DFT-HSE06 gives BiFe(BO3)2 (No. 148) a calculated direct gap Eg^dir of 3.22 eV, a theoretical density of 5.87 g/cm³ and a decomposition energy (negative if stable) of 25 meV/atom.

HSE06+D3 gives BiScS3 (R-3) a calculated direct gap Eg^dir of 2.48 eV, a calculated Eg (with SOC) of 1.54 eV, a theoretical density of 5.03 g/cm³ and a decomposition energy (negative if stable) of 72 meV/atom.

r2SCANh gives La2TeO6 (No. 150) a calculated direct gap Eg^dir of 4.59 eV, a calculated Eg (with SOC) of 4.59 eV, a theoretical density of 5.99 g/cm³ and a decomposition energy (negative if stable) of 29 meV/atom. When La2TeO6 (P212121) is measured, the optical gap is 4.3 eV (roughly, at an unstated temperature, from a diffuse-reflectance Tauc plot, on a powder) and the band gap is 4.3 eV (powder, diffuse reflectance).

r2SCAN+rVV10 gives CdI2-type MgBr2 a calculated direct gap Eg^dir of 5.12 eV. In the lab, it shows a band gap of 8.2 eV.

DFT-HSE06 gives Ga2SiO5 (Pnnm) a calculated direct gap Eg^dir of 5.41 eV, a calculated Eg (with SOC) of 5.41 eV, a theoretical density of 4.40 g/cm³ and a decomposition energy (negative if stable) of 17 meV/atom.

r2SCAN+rVV10 predicts that BiCdO2Cl (No. 99) has a calculated direct gap Eg^dir of 3.00 eV.

DFT-HSE06 predicts that beryllium scandium telluride (BeSc2Te4) (No. 62) has a calculated direct gap Eg^dir of 1.22 eV and a calculated Eg (with SOC) of 0.90 eV.

DFT-HSE06 gives LaCdAsO (No. 166) a calculated direct gap Eg^dir of 1.74 eV and a calculated Eg (with SOC) of 1.53 eV.

DFT-HSE06 predicts that YB3O6 (No. 60) has a calculated direct gap Eg^dir of 7.27 eV.

DFT-HSE06 predicts that Rb2Zn2ThSeS4 (No. 63) has a calculated direct gap Eg^dir of 2.10 eV and a calculated Eg (with SOC) of 2.05 eV.

r2SCAN+U gives copper hafnium tantalum oxide (Cu3HfTa3O11) (No. 167) a calculated direct gap Eg^dir of 2.63 eV.

DFT-HSE06 predicts that lithium scandium titanium nitride (LiSc2Ti2N5) (No. 2) has a calculated direct gap Eg^dir of 1.89 eV, a theoretical density of 4.30 g/cm³ and a decomposition energy (negative if stable) of 16 meV/atom.

DFT-HSE06 gives gallium vanadium oxide (GaVO4) (No. 20) a calculated direct gap Eg^dir of 5.04 eV.

DFT-HSE06 predicts that Rb8Zn4Ge4O15(O2) (No. 4) has a calculated direct gap Eg^dir of 4.44 eV and a calculated Eg (with SOC) of 4.44 eV.

DFT-HSE06 predicts that 2H-GaS has a calculated direct gap Eg^dir of 2.86 eV and a calculated Eg (with SOC) of 2.55 eV. Experimentally, it has a smallest direct gap of 2.8 eV (298 K, approximate one-photon absorption edge) and a band gap of 2.55 eV (derivative of transmittance and reflectance spectra).

r2SCANh gives CdSe3I2 (P-1) a calculated direct gap Eg^dir of 2.74 eV, a theoretical density of 4.56 g/cm³ and a decomposition energy (negative if stable) of 49 meV/atom.

DFT-HSE06 gives silver aluminum oxide (AgAl2O4) (No. 11) a calculated direct gap Eg^dir of 1.28 eV.

DFT-HSE06 predicts that HoWO4Cl (C2/m) (remark: 4f levels left out) has a calculated direct gap Eg^dir of 4.84 eV and a calculated Eg (with SOC) of 4.42 eV.

DFT-HSE06 predicts that calcium magnesium nickel hydride (CaMg3Ni2H8) (No. 4) has a calculated direct gap Eg^dir of 2.46 eV.

r2SCANh gives calcium vanadium oxide (Ca5V3O13) (No. 176) a calculated direct gap Eg^dir of 3.15 eV, a theoretical density of 3.22 g/cm³ and a decomposition energy (negative if stable) of 2 meV/atom.

r2SCAN+U predicts that strontium bismuth oxide (SrBi2O4) (No. 12) has a calculated direct gap Eg^dir of 3.27 eV.

DFT-HSE06 gives Ba4GeP4 (P-43n) a calculated direct gap Eg^dir of 1.70 eV and a calculated Eg (with SOC) of 1.67 eV.

DFT-HSE06 predicts that Hf2(CN2)N2 (P-3m1) has a calculated direct gap Eg^dir of 3.87 eV.

HSE06+D3 gives Cs4TaAsS3 (P-1) a calculated direct gap Eg^dir of 2.75 eV, a calculated Eg (with SOC) of 2.65 eV, a theoretical density of 4.51 g/cm³ and a decomposition energy (negative if stable) of 73 meV/atom.